compound & space group & case & functional & remark & result & observed \\
\hline
Zn2GaAl & C2/m & - & PBEsol & doubtful: the k-mesh, or the interpolation on it, may be too coarse & mean density of states in a window of roughly ±0.2 eV centred on EF 0.288 states/eV per atom; Fermi velocity averaged over the Fermi surface 13.74 10⁵ m/s & - \\
CaSc2Pt3 & P4/mmm & - & MACE-MPA-0 (machine-learned potential) & - & formation energy from the elements -1.15 eV atom⁻¹ & - \\
TiMoCo4Ag2 & P-4m2 & - & LDA & - & formation energy from the elements 0.15 eV atom⁻¹ & - \\
tantalum tungsten nitride TaW₂N₃ & R32 & - & SCAN & - & mean atomic volume 10.2 A^3/atom & - \\
BaMgCu intermetallic & P4/nmm & +1% (001) biaxial strain & LDA & - & mean density of states in a window of roughly ±0.2 eV centred on EF 0.746 states/eV per atom & - \\
Pt₇Ni intermetallic & Fm-3m & uniaxial [111] strain of -2% & HSEsol & - & mean density of states in a window of roughly ±0.2 eV centred on EF 0.569 states/eV per atom; DOS spin polarization near EF -4.37 %; maximum spin magnetic moment on a single atom 1.484 μ_B & - \\
Hf₄Fe₃Co intermetallic & P4/mmm & - & HSE06 & doubtful: the cell isn't fully relaxed & mean atomic volume 15.9 A^3/atom & - \\
C₁₀H₈N₂ & P2₁/c & - & rVV10 & - & mean atomic volume 10.1 A^3/atom & volume = 10.67 Å³/atom (100 K, diffraction) \\
Mn₂FeIr₂CoAl₂ & P-4m2 & - & r2SCAN & - & mean density of states in a window of roughly ±0.2 eV centred on EF 0.434 states/eV per atom; DOS spin polarization near EF 5.42 %; maximum spin magnetic moment on a single atom 3.463 μ_B & - \\
Ba2Au3Sn4As & P-4m2 & - & PBEsol & - & lowest Γ-point phonon frequency excluding acoustic modes (imaginary reported as negative) 36.07 1/cm & - \\
Al5N2As2Sb & Cm & - & HSE06 & - & mean density of states in a window of roughly ±0.2 eV centred on EF 0.069 states/eV per atom & - \\
LuBiO4 & P21/c & - & PBEsol & - & CBM effective mass 0.26 m₀ & - \\